According to GGA-PBEsol, BaSnHf2O6 (Amm2) (+1.5% uniaxial strain along [100]) has a calculated E$_{gap}$ of 3.34 eV.
At the GLLB-SC level, GeSi2O6 (C2/c) shows a calculated E$_{gap}$ of 6.48 eV.
At the rev-vdW-DF2 level, GaS (R-3m) (-3% uniaxial strain along [1-100], other dimensions held) shows a calculated E$_{gap}$ of 1.44 eV. Experiment gives GaS (3-layer polytype, R-3m) a band gap of 2.55 eV (film, room-temperature photoluminescence).
At the LDA level, Rb2KAsF6 (#225) ([001], [110] shear strain component = +1.5%) shows a calculated E$_{gap}$ of 4.32 eV.
At the HSE level, Rb2Ni3S4 (Fmmm) (-0.75% uniaxial strain along [010]) shows a calculated E$_{gap}$ of 2.27 eV.
According to r²SCAN, wurtzite InSb (P63mc) (remark: doubtful: so small a gap may close between the k-points) has a calculated E$_{gap}$ of 0.05 eV. Experiment gives InSb (cubic, F-43m) a band gap of 0.18 eV (300 K).
According to GGA-PBEsol, Cu2NBr (P-4m2) has a calculated E$_{gap}$ of 0.00 eV.
At the SCAN level, tetragonal AgBaCuO$_5$Y (P4mm, No. 99) ((001)-plane biaxial strain: +1%, cell clamped out of plane) shows a calculated E$_{gap}$ of 0.00 eV.
According to HSE06@PBE, CaZn3O4 (P3m1) has a calculated E$_{gap}$ of 2.84 eV.
At the HSE03 level, rutile F$_2$Mn ((001)-plane biaxial strain: +3.6%, cell clamped out of plane) (remark: not the ground state) shows a calculated E$_{gap}$ of 3.69 eV. Measurements on unstrained F2Mn (rutile, P42/mnm) find a band gap of 9.0 eV.
At the r²SCAN level, γ-Ge3N4 (Fd-3m) (at 6 GPa) shows a calculated E$_{gap}$ of 2.76 eV.
At the PBE+D3+SOC level, rhombohedral ordered Cd$_{0.5}$Hg$_{0.5}$Te (R3m, No. 160) shows a calculated E$_{gap}$ of 0.00 eV.
According to GGA-PBEsol, hexagonal tin oxide (SnO$_2$) (P6$_2$22, No. 180) has a calculated E$_{gap}$ of 1.97 eV. In experiments on SnO2 (phase not stated), the band gap is 3.6 eV (macroscopic bulk).
At the r2SCAN+rVV10 level, monoclinic ordered MoSe$_{0.75}$S$_{1.25}$ (Cm, No. 8) ((100) plane strained biaxially by -2.4%) shows a calculated E$_{gap}$ of 1.04 eV.
According to HSE, SnCdHgSe3 (P3m1) has a calculated E$_{gap}$ of 0.96 eV.
At the HSE level, cubic magnesium titanium tin oxide (Mg$_4$TiSnO$_8$) (F$\bar{4}$3m, No. 216) (+1.5% shear, axes [110] and [001]) shows a calculated E$_{gap}$ of 4.73 eV.
According to rVV10, rhombohedral LuYHg$_6$ intermetallic (R$\bar{3}$m, No. 166) has a calculated E$_{gap}$ of 0.00 eV.
According to GW (G₀W₀@PBE), tetragonal ordered Cd$_{0.5}$Hg$_{0.5}$S (P$\bar{4}$m2, No. 115) ((001) plane strained biaxially by -1.5%) has a calculated E$_{gap}$ of 0.70 eV.
According to GGA-PBE, In4Ga4N3As5 (P3m1) has a calculated E$_{gap}$ of 0.00 eV.
According to PW91, orthorhombic zirconium tantalum titanium silicide (ZrTaTi$_2$Si$_4$) (Pmm2, No. 25) has a calculated E$_{gap}$ of 0.00 eV.
According to HSE06@PBE, WMoSe2Te2 (P3m1) (-1% biaxial strain in the (0001) plane) has a calculated E$_{gap}$ of 1.01 eV.
At the GW (G₀W₀@PBEsol) level, hexagonal tungsten sulfide (WS$_2$) (P6$_3$/mmc, No. 194) ((0001) plane strained biaxially by +1%) shows a calculated E$_{gap}$ of 1.33 eV. When unstrained WS2 (2H, P63/mmc) is measured, the band gap is 1.3 eV (indirect).
At the LDA level, PtSnNb2Se8 (P3m1) (on the lattice of PtSnV2Se8) shows a calculated E$_{gap}$ of 0.00 eV.
According to PBEsol+D3(BJ), rhombohedral copper selenide (Cu$_2$Se) (R$\bar{3}$m, No. 166) has a calculated E$_{gap}$ of 0.49 eV. When Cu2Se (phase not stated) is measured, the band gap is 1.4 eV.